Computed values

Within hybrid DFT (HSE06), CuB11S12O54 (space group P1) is found to have a calculated band-gap energy of 1.88 eV.
BeZnS2 (space group R3m) was studied in DD-r2SCANH with spin-orbit coupling, where its calculated band-gap energy equals 4.45 eV.
In2ScLi2 (space group R-3m) was studied in DFT (r2SCAN), where its calculated band-gap energy equals 0.00 eV.
Within hybrid DFT (HSE06), NiIn18Mo2O36 (space group P1) is found to have a calculated band-gap energy of 1.87 eV.
LiMg6GaO8 (space group Fm-3m) was studied in DD-r2SCANH with spin-orbit coupling, where its calculated band-gap energy equals 8.20 eV.
Experiment gives DyBa2SbO6 (Fm-3m) a band gap of 4.52 eV (UV-Vis reflectance). DyBa2SbO6 (space group Fm-3m) was studied in DD-r2SCANH (remark: 4f levels left out), where its calculated band-gap energy equals 6.92 eV.
Ag2HfO3 (space group C2/m) was studied in DFT (r2SCAN), where its calculated band-gap energy equals 1.69 eV.
Within hybrid DFT (HSE06), ScMnBi2O6 (space group C2/c) is found to have a calculated band-gap energy of 3.43 eV.
Within hybrid DFT (HSE06), MoZr3N6 (space group Cmc21) is found to have a calculated band-gap energy of 2.47 eV.
Within hybrid DFT (HSE06), Zn2FeSbO6 (space group R3) is found to have a calculated band-gap energy of 3.66 eV.
Experimentally, In0.25Ga0.75N (alloy, P63mc) has a band gap of 2.55 eV (film, 105 nm, 295 K, optical transmission). ordered In0.25Ga0.75N (space group Cm) was studied in hybrid DFT (HSE06), where its calculated band-gap energy equals 2.21 eV.
Within r2SCAN+rVV10, Ir3PrB2 (space group P6/mmm) (remark: 4f levels left out) is found to have a calculated band-gap energy of 0.00 eV.
Within r2SCAN+rVV10, Nb4CoTe4 (space group Pbam) is found to have a calculated band-gap energy of 0.00 eV.
AgY2Te (space group Cmcm) was studied in hybrid DFT (HSE06), where its calculated band-gap energy equals 0.00 eV.
In experiments on Cu2MgSnS4 (I-42m), the band gap is 1.6 eV. Within hybrid DFT (HSE06), copper magnesium tin sulfide (space group I-42m) is found to have a calculated band-gap energy of 1.58 eV.
Al7AsTe16O44 (space group P1) (start: r²SCAN) was studied in GW (G0W0 from r2SCAN), where its calculated band-gap energy equals 4.53 eV.